{"formula": "orthorhombic Nb-Ru-Co-Ag compound NbRuCoAg", "sg": "Pmmm", "xc": "GGA-PBEsol", "mean atomic volume [Å³ per atom]": 14}
{"formula": "orthorhombic alumina (Al2O3)", "sg": "Pnnm", "case": "P = 4 GPa", "xc": "GGA-PBEsol", "remark": "doubtful", "hole effective mass (harmonic mean over directions) [m_e]": 2.269}
{"formula": "hexagonal-diamond germanium", "case": "-1% (0001) biaxial strain", "xc": "GGA-PBE", "mean atomic volume [Å³ per atom]": 24, "experiment": "unstrained Ge (Fd-3m): volume 22.63 Å³/atom (diffraction)"}
{"formula": "orthorhombic potassium lithium germanide KLiGe2", "sg": "Imm2", "xc": "PET-MAD-S 1.6 (machine-learned potential)", "remark": "doubtful: it relaxed to a cell whose proportions differ from the given one's by over 8%", "mean atomic volume [Å³ per atom]": 39}